First-principles data

alpha-Ge by DFT-PBE -> theoretical direct band gap 0.234 eV
ZrS2 [P21/c], biaxial ε∥ = +1.6%, (010) plane by optB88-vdW -> theoretical direct band gap 0.909 eV
V2MgO6 [C2/m], at a pressure of 4 GPa by mBJ -> theoretical direct band gap 3.032 eV
half-Heusler FeTiTe by GW (G0W0@PBE) -> theoretical direct band gap 1.532 eV
AlInCu2O4 [P-3m1] by AM05 -> theoretical direct band gap 1.333 eV
ordered Ge0.5Sn0.5O2 [Pmn21] by DFT (LDA) -> theoretical direct band gap 0.778 eV
filled skutterudite CeFe4P12 [Im-3] by DFT-HSE06 -> theoretical direct band gap 1.553 eV [measured: band gap = 0.15 eV (optical spectroscopy)]
PbSnS4 [P3m1] by DFT-HSE06 -> theoretical direct band gap 1.466 eV